DFT results

demicheleite-(Br) (bismuth sulfobromide) in Pnma was studied in OFR2, where its calculated E<sub>g</sub> equals 2.06 eV. When it is measured, the band gap is 1.88 eV (SbSI type).

tetragonal strontium carbide was studied in RPBE, where its calculated E<sub>g</sub> equals 1.93 eV.

Ba<sub>2</sub>BiInSe<sub>5</sub> in Cmc2<sub>1</sub> was studied in HSEsol, where its calculated E<sub>g</sub> equals 1.74 eV. Measurements on it find an optical gap of 1.4 eV (powder, 298 K, diffuse reflectance).

Within B3LYP, langbeinite-type thallium cadmium sulfate is found to have a calculated E<sub>g</sub> of 6.14 eV.

Cs2Hg3I8 in Cm (on the r2SCAN+rVV10 structure) was studied in an optimally tuned hybrid with spin-orbit coupling, where its calculated E<sub>g</sub> equals 3.47 eV.

Within r2SCAN0, TlInP<sub>2</sub>Se<sub>6</sub> in P-1 (on the r2SCAN+rVV10 structure) is found to have a calculated E<sub>g</sub> of 3.03 eV.

RbBa<sub>2</sub>P<sub>5</sub>O<sub>15</sub> in Pc was studied in PBE, where its calculated E<sub>g</sub> equals 5.19 eV.

Within rVV10, Li<sub>2</sub>ZnSnSe<sub>4</sub> in Pc is found to have a calculated E<sub>g</sub> of 1.27 eV. As measured, it has a band gap of 2.0 eV (monoclinic).

Mg3Al2Si3O12 in Ia-3d was studied in AM05, where its calculated E<sub>g</sub> equals 5.12 eV. Experimentally, it has a band gap of 8.7 eV (pyrope, 300 K, normal-incidence specular reflectance).

Within HSE06 with spin-orbit coupling, lanthanum oxytelluride in I4/mmm (on the r2SCAN structure) is found to have a calculated E<sub>g</sub> of 2.58 eV.

Within DD-RSH-CAM with spin-orbit coupling, cotunnite (PbCl2) in Pnma (on the r2SCAN+rVV10 structure) is found to have a calculated E<sub>g</sub> of 4.93 eV. In the lab, it shows a band gap of 4.86 eV (orthorhombic, 5 K, from n=1 and n=2 excitons, assumed hydrogenic, exciton series).

Within GLLB-SC, P-phase NaNbO3 in Pbcm (on the r2SCAN structure) is found to have a calculated E<sub>g</sub> of 4.78 eV. In experiments on it, the band gap is 3.4 eV (photoconductivity).

α-selenium dioxide was studied in r2SCAN, where its calculated E<sub>g</sub> equals 4.04 eV.

Within LAK, zircon-type thulium phosphate (remark: 4f levels left out) is found to have a calculated E<sub>g</sub> of 6.95 eV.

Li<sub>2</sub>ZnGe in F-43m was studied in PBEsol, where its calculated E<sub>g</sub> equals 0.00 eV.

cerussite (lead carbonate) in Pnma was studied in revTPSS, where its calculated E<sub>g</sub> equals 3.46 eV. In experiments on it, the band gap is 4.4 eV.

Within HSE06, chalcopyrite copper aluminum diselenide in I-42d is found to have a calculated E<sub>g</sub> of 2.28 eV. When it is measured, the band gap is 2.65 eV (chalcopyrite, 110 K).

vanadium(III) oxychloride in Pmmn (on the r2SCAN+U+rVV10 structure) was studied in GLLB-SC, where its calculated E<sub>g</sub> equals 1.56 eV. In the lab, it shows a band gap of 2.1 eV.

vysotskite (PdS) in P42/m was studied in HSE06, where its calculated E<sub>g</sub> equals 0.89 eV. As measured, it has a band gap of 1.6 eV.

Within r2SCANh, chalcopyrite cadmium silicon arsenide is found to have a calculated E<sub>g</sub> of 1.61 eV. Experiment gives it a band gap of 1.55 eV.

HoPO4 in I41/amd was studied in HSEsol (remark: 4f levels left out), where its calculated E<sub>g</sub> equals 8.08 eV.

Within PBE0, bismuth telluroiodide in P3m1 (on the r2SCAN+rVV10 structure) is found to have a calculated E<sub>g</sub> of 2.26 eV. Experimentally, it has an optical gap of 0.46 eV (E parallel to c, possibly direct transition).

indium hydroxide in R-3 was studied in AM05, where its calculated E<sub>g</sub> equals 2.93 eV. As measured, In(OH)3 (Im-3) has a band gap of 5.17 eV.

BaSm<sub>2</sub>ZnO<sub>5</sub> in Pnma was studied in r2SCAN0 (remark: 4f levels left out), where its calculated E<sub>g</sub> equals 5.65 eV.